DFT results

Within DFT-PBEsol, alpha-Sr3P2O8 in R-3m (+2% uniaxial strain along [11-20], other dimensions held) is found to have a CBM effective mass of 0.44 m₀.

Cs2SnBr3I3 in R3m (-1% biaxial strain in the (11-20) plane) was studied in DFT (r2SCAN), where its hole effective mass (harmonic mean over directions) equals 0.837 m₀, its E_strained − E_unstrained equals 0.665 meV/atom and its half-trace of the in-plane stress tensor (compression negative) equals -0.221 GPa.

Within DFT-PBE, ordered MgGe0.5Si0.5O3 in R3 (R3 order with 75% unlike pairs) is found to have an average volume per atom of 9.4 A^3/atom.

MnHfO3 in R3c was studied in DFT (r2SCAN) (remark: not the ground state), where its net spin moment equals 1.00 μ_B/atom.

TiSiO4 in Pnc2 was studied in DFT-PBE, where its hole effective mass (harmonic mean over directions) equals 1.476 m₀, its Hill shear modulus equals 112.5 GPa and its Hill Young's modulus EH equals 292.7 GPa.

Within MACE-MPA-0 (machine-learned potential), TiSiC2 in R3m is found to have an elastic stiffness c44 of 57.38 GPa, a Voigt-Reuss-Hill Poisson ratio ν_VRH of 0.333, an aggregate compressional wave velocity VP of 8.214 km/s, a vt (polycrystal) of 4.107 km/s and an elastic Debye temperature θD of 602.7 K.

Within DFT-PBEsol, CuV2S4 in Fd-3m (at 1.5 GPa) is found to have an average volume per atom of 16.2 A^3/atom.

Li2MgZrO4 in I-4m2 (+0.8% uniaxial strain along [001]) was studied in DFT (r2SCAN), where its average lateral strain equals -0.131 %.

ZnGeN2 in R3m (-1.6% biaxial strain in the (0001) plane) was studied in PW91, where its E_strained − E_unstrained equals 6.620 meV/atom and its half-trace of the in-plane stress tensor (compression negative) equals -5.554 GPa.

AlIn2Ga3As6 in Cm (+3.6% shear strain between [001] and [010]) was studied in DFT-PBEsol, where its nearest-neighbor distance averaged over all atoms equals 2.472 angstrom, its min. As–1NN distance equals 2.415 angstrom and its longest As–neighbour distance in the first coordination sphere equals 2.618 angstrom.

HfWO5 in I4mm (at 8 GPa) was studied in HSE06@PBE, where its computed energy gap equals 3.46 eV.

Within DFT-PBE, MgGeN2 in P3m1 is found to have a formation energy of -0.34 eV atom⁻¹.

InTaAs2Cl2 in Pm (-1.6% biaxial strain in the (001) plane) was studied in optB88-vdW, where its average volume per atom equals 26.1 A^3/atom.

TiWO5 in C2 was studied in PET-OMat-S+D3(BJ) (machine-learned potential), where its B0 equals 131 GPa.

K2La2Hf3O10 in I4/mmm was studied in CHGNet 0.3.0 (machine-learned potential) (remark: without LO-TO splitting), where its ω_max(Γ) equals 742 cm^-1.

Within PET-MAD-S 1.6+D3(BJ) (machine-learned potential), MgZn4SeTe4 in Imm2 (+2.4% uniaxial strain along [001]) is found to have an average volume per atom of 27.9 A^3/atom.

Al4PAsSb2 in P3m1 was studied in hybrid DFT (HSE06), where its computed energy gap equals 0.92 eV.

VNbC2 in P4/mmm (on the lattice of ZrNbC2) was studied in DFT-PBE, where its DOS within ~0.2 eV of EF equals 0.672 states/eV per atom, its average electron speed at the Fermi level equals 4.102 10⁵ m/s, its Hill shear modulus equals 124.8 GPa, its Hill Young's modulus EH equals 286.9 GPa, its elastic stiffness c11 equals 311.6 GPa and its elastic stiffness c12 equals 29.52 GPa.

Within DFT-PBEsol, D022-TiGa3 (-0.8% biaxial strain in the (100) plane) is found to have a DOS within ~0.2 eV of EF of 0.357 states/eV per atom, an average electron speed at the Fermi level of 5.490 10⁵ m/s and an E_strained − E_unstrained of 1.712 meV/atom.

Within DFT-PBEsol, a 2D form of W3S4Se2 (-3% uniaxial strain along a shortest lattice vector) is found to have a computed smallest valence-to-conduction band gap at the same k-point of 2.045 eV.

Zn2SeTe in P3m1 was studied in HSE06@PBE, where its computed energy gap equals 1.36 eV. Measurements on ZnSe0.5Te0.5 (alloy, F-43m) find a band gap of 2.12 eV.

Within DFT-PBEsol, InGaAlAs3 in P3m1 is found to have a lowest optical-branch frequency at the BZ center (negative for an imaginary mode) of 43.59 cm^-1.

ordered Mg0.25Zn0.75O in Cm was studied in DFT-PBEsol, where its formation energy equals -1.80 eV atom⁻¹.

Pb2ZnS2Se in P-3m1 was studied in DFT-PBEsol, where its computed energy gap equals 0.00 eV.

Within hybrid DFT (HSE06), stannite Cu2CdSnSe4 (-1.6% biaxial strain in the (001) plane) is found to have a computed smallest valence-to-conduction band gap at the same k-point of 0.599 eV. When unstrained Cu2CdSnSe4 (I-42m) is measured, the band gap is 0.89 eV.

Within WC, ordered Sn0.5Ge0.5O2 in P2/c (-2% biaxial strain in the (001) plane) is found to have an E_strained − E_unstrained of 9.417 meV/atom and a half-trace of the in-plane stress tensor (compression negative) of -7.288 GPa.

Within r2SCAN+D4, CaMgCl4 in C2/m is found to have a CBM effective mass of 0.59 m₀.

ScGaTe3 in P3m1 (on the lattice of ScInTe3) was studied in r2SCAN+SOC (remark: doubtful: the gap is so narrow that the bands may be inverted), where its hole effective mass (harmonic mean over directions) equals 1.152 m₀.

Within DFT-PBE, FeSe in P6_3mc (remark: not the ground state) is found to have a Voigt-Reuss-Hill Poisson ratio ν_VRH of 0.378, an aggregate compressional wave velocity VP of 3.276 km/s, a vt (polycrystal) of 1.454 km/s and an elastic Debye temperature θD of 174.2 K. In experiments on FeSe (P4/nmm), the Debye temperature is 223 K (in the orthorhombic phase below about 90 K, from the low-temperature heat capacity, on a single crystal).

Within rev-vdW-DF2, WReSe2Te2 in P3m1 is found to have a net spin moment of 0.04 μ_B/atom.

InLuO3 in R32 was studied in r2SCANh, where its computed smallest valence-to-conduction band gap at the same k-point equals 3.786 eV.

Within MACE-MPA-0 (machine-learned potential), ordered Sc0.75Ga0.25N in C2/m is found to have a B0 of 199 GPa.